Task: estimate the GGA-PBE result for GeAlAsSe (space group P4/mmm).
Answer: ρ_calc 5.170 g/cm³, mean NN distance 2.713 Å, a 3.873 Å, c-axis lattice parameter 5.427 Å and ⟨dNN⟩ (Ge site, 6-fold coordination) 2.730 Å

Task: estimate the GGA-PBEsol result for RbNaO (space group P4/nmm).
Answer: ρ_calc 3.072 g/cm³, mean NN distance 2.342 Å, a 4.576 Å, c-axis lattice parameter 6.424 Å and average Na-site bond length (first coordination sphere) 2.135 Å

Q: What does PBE+D3(BJ) give for As2SeTe2 (space group R3m)?
A: The ρ_calc is 6.385 g/cm³, the mean NN distance is 2.782 Å, the a is 3.970 Å, the c-axis lattice parameter is 27.67 Å and the d_min(Te–any atom) is 2.808 Å.

Experiment gives Mn3GaN (Pm-3m) a = 3.885 Å (cubic, 298 K).
Q: What does GGA-PBEsol give for Mn3GaN (space group Pm-3m)?
A: The ρ_calc is 7.981 g/cm³, the mean NN distance is 2.017 Å, the a is 3.726 Å and the ⟨dNN⟩ (Mn site, 2-fold coordination) is 1.863 Å.

Task: estimate the GGA-PBEsol result for ordered Cd0.5Zn0.5SnO3 (space group R3) (R3-ordered, unlike-pair fraction 54%).
Answer: ρ_calc 6.914 g/cm³, mean NN distance 2.043 Å, a 5.420 Å and c-axis lattice parameter 28.95 Å

Experiment gives PtSe2 (P-3m1) a density of 9.53 g/cm³ and a = 3.72, c = 5.06 Å (CdI2 type (C6)).
Task: estimate the PBE+D3(BJ) result for CdI2-type platinum(IV) selenide.
Answer: ρ_calc 9.881 g/cm³, mean NN distance 2.526 Å, a 3.772 Å, c-axis lattice parameter 4.814 Å and ⟨dNN⟩ (Pt site, 6-fold coordination) 2.526 Å

Task: estimate the GGA-PBEsol result for Pd3Zn3As2 (space group Pmm2).
Answer: ρ_calc 9.216 g/cm³, mean NN distance 2.613 Å, a 4.556 Å, unit cell dimension b 5.766 Å, c-axis lattice parameter 4.563 Å and ⟨dNN⟩ (Pd site, 12-fold coordination) 2.769 Å

Task: estimate the GGA-PBE result for ordered HgSe0.5Te0.5 (space group R3m).
Answer: ρ_calc 7.447 g/cm³, mean NN distance 2.754 Å, a 4.577 Å, c-axis lattice parameter 22.40 Å and d_min(Hg–any atom) 2.699 Å

As measured, SiNi3 (Pm-3m) has a density of 7.9 g/cm³ (cubic) and a = 3.504 Å.
Task: estimate the GGA-PBEsol result for L12 SiNi3.
Answer: ρ_calc 8.179 g/cm³, mean NN distance 2.447 Å, a 3.461 Å and ⟨dNN⟩ (Si site, 12-fold coordination) 2.447 Å

Task: estimate the GGA-PBEsol result for CSn2 (space group Imma).
Answer: ρ_calc 6.788 g/cm³, mean NN distance 2.075 Å, a 2.806 Å, unit cell dimension b 13.79 Å, c-axis lattice parameter 6.309 Å and average Sn-site bond length (first coordination sphere) 2.332 Å

Measurements on CuI (F-43m) find a density of 5.63 g/cm³ (marshite).
Task: estimate the GGA-PBE result for γ-CuI (space group F-43m).
Answer: ρ_calc 5.548 g/cm³

Task: estimate the GGA-PBEsol result for FeNi2O4 (space group Fd-3m) ((001)-plane biaxial strain: -1.5%) (remark: doubtful).
Answer: ρ_calc 6.226 g/cm³, mean NN distance 1.829 Å, distance from nickel to the closest atom in its first coordination shell 1.952 Å, maximum first-shell Ni–neighbour separation r_max 1.985 Å and εzz (z normal to the (001) plane) 2.318 %

Task: estimate the r2SCAN meta-GGA result for CuInSn2 (space group P-6m2).
Answer: ρ_calc 7.309 g/cm³, mean NN distance 2.762 Å, a 4.265 Å, c-axis lattice parameter 11.99 Å and ⟨dNN⟩ (Cu site, 8-fold coordination) 2.726 Å

Task: estimate the GGA-PBE result for PtIr3SiGe3 (space group Pm).
Answer: ρ_calc 13.36 g/cm³, mean NN distance 2.466 Å, a 5.593 Å, unit cell dimension b 3.581 Å, c-axis lattice parameter 6.316 Å and ∠(a, c) of the conventional cell 90.27 °

Task: estimate the rVV10 result for ordered NbSe0.25Te1.75 (space group Pm).
Answer: ρ_calc 6.721 g/cm³, mean NN distance 2.776 Å, a 6.427 Å, unit cell dimension b 3.706 Å, c-axis lattice parameter 13.94 Å and ∠(a, c) of the conventional cell 91.74 °

Q: What does rev-vdW-DF2 give for NbWTe4 (space group P-6m2)?
A: The ρ_calc is 8.347 g/cm³, the mean NN distance is 2.771 Å, the a is 3.620 Å, the c-axis lattice parameter is 13.80 Å and the ⟨dNN⟩ (Nb site, 6-fold coordination) is 2.794 Å.

Q: What does r2SCAN meta-GGA give for Ti5CN4 (space group I4/m)?
A: The ρ_calc is 5.290 g/cm³, the mean NN distance is 2.108 Å, the a is 6.738 Å, the c-axis lattice parameter is 4.250 Å and the ⟨dNN⟩ (Ti site, 6-fold coordination) is 2.129 Å.

Q: What does GGA-PBE give for ordered In0.8Ga0.2Bi (space group I-4m2)?
A: The ρ_calc is 6.721 g/cm³, the mean NN distance is 2.922 Å, the a is 4.800 Å, the c-axis lattice parameter is 33.75 Å and the ⟨dNN⟩ (Bi site, 4-fold coordination) is 2.935 Å.

Q: What does GGA-PBE give for TaCoAl4 (space group R-3m)?
A: The ρ_calc is 5.722 g/cm³, the mean NN distance is 2.508 Å, the a is 3.630 Å and the ⟨dNN⟩ (Ta site, 6-fold coordination) is 2.751 Å.

Q: What does PBE+D3(BJ) give for LaVAs2Cl2 (space group Pm)?
A: The ρ_calc is 4.691 g/cm³, the mean NN distance is 2.505 Å, the a is 5.645 Å, the unit cell dimension b is 3.754 Å, the c-axis lattice parameter is 6.879 Å and the ∠(a, c) of the conventional cell is 94.61 °.

Task: estimate the rev-vdW-DF2 result for Al3P5N8 (space group Pmm2).
Answer: ρ_calc 3.015 g/cm³, mean NN distance 1.744 Å, a 3.417 Å, unit cell dimension b 5.898 Å, c-axis lattice parameter 9.506 Å and ⟨dNN⟩ (P site, 3-fold coordination) 1.760 Å

Q: What does GGA-PBEsol give for MgZnO2 (space group R-3m)?
A: The ρ_calc is 5.303 g/cm³ and the mean NN distance is 2.111 Å.

Q: What does GGA-PBEsol give for TaNbSiGe (space group Pmm2)?
A: The ρ_calc is 9.656 g/cm³, the mean NN distance is 2.662 Å, the a is 3.215 Å, the unit cell dimension b is 8.102 Å, the c-axis lattice parameter is 4.946 Å and the ⟨dNN⟩ (Ta site, 11-fold coordination) is 2.829 Å.

As measured, CsBr (Pm-3m) has a density of 4.456 g/cm³ (CsCl structure) and a = 4.286 Å (CsCl type, 298 K).
Q: What does r2SCAN meta-GGA give for CsCl-type caesium bromide?
A: The ρ_calc is 4.367 g/cm³, the mean NN distance is 3.746 Å, the a is 4.325 Å and the ⟨dNN⟩ (Br site, 8-fold coordination) is 3.746 Å.